DFT results

| crystal | symmetry | system | method | result | experimental value |
|---|---|---|---|---|---|
| CdAl4As4Se | R3m | - | HSE06 with spin-orbit coupling where it matters, averaged at 300 K, over all directions | direction-averaged hole mass from HSE06 0.64 m_e | - |
| monoclinic Sb2AsS2 | C2/m | interstitial potassium atom (K_i) | the study of a defect (r2SCAN+rVV10, against HSE06's band edges) | defect formation enthalpy at mid-gap E_F under the growth conditions most favourable to the defect 3.20 eV; energy to form the interstitial from its elemental reservoir at a mid-gap Fermi level 0.78 eV | - |
| monoclinic Pd5Te6 | C2/m | - | r²SCAN | average volume per atom 24 A^3/atom | - |
| trigonal Ca7Ag16BiSe16 | P-3m1 | - | r2SCANh | theoretical electronic band gap 0.0 eV | - |
| tetragonal Lu2RhAl4Si2 | I4/mmm | - | r²SCAN | ΔE_f -0.7 eV per atom | - |
| monoclinic GeNb2O6 | C2/c | - | HSE06 | theoretical electronic band gap 2.9 eV | - |
| tetragonal GeS2 | I-42d | - | r²SCAN | crystal density 3.12 g/cm3; formation energy ΔE_cp relative to the most competing phases 7 meV/atom; cohesive energy per atom 3.64 eV per atom | GeS2 (orthorhombic, Fdd2): density = 2.94 g/cm³ (287 K); GeS2 (phase not stated): cohesive energy = 3.63 eV per atom (heats of formation) |
| La4Rh7Bi6 | Im-3m | - | r²SCAN | ΔE_f -0.7 eV per atom | - |
| NaCaAlF6 | P321 | - | r²SCAN | average volume per atom 13 A^3/atom | volume = 12.95 Å³/atom (diffraction) |
| tetragonal La5N4 | I4/m | - | r²SCAN | magnetic moment per atom 0.0 Bohr magnetons per atom | - |
| monoclinic In2Si2O7 (110) surface | C2/m | - | r2SCAN+rVV10 | semi-local DFT electron affinity (EA) 4.23 eV; semilocal ionization energy 7.86 eV | - |
| tetragonal Mg4Hg11CrSe16 | I-42m | - | HSE06 | theoretical electronic band gap 0.7 eV | - |
| monoclinic Zn3O(SO4)2 (100) surface | C2/c | - | r2SCAN+rVV10 | surface energy γ 0.7 J/m² | - |
| calcium ferrite-type SrSc2O4 (001) surface | - | - | GGA-PBEsol | surface energy γ 1.1 J/m² | - |
| Hf2Ni3Si | P63/mmc | (10-12) surface | r²SCAN | E_ad (intact H2O, r2SCAN) -1.15 eV | - |
| SrGeO3 | P-1 | - | HSE06 | theoretical electronic band gap 5.2 eV | SrGeO3 (cubic perovskite, Pm-3m): band gap = 2.7 eV |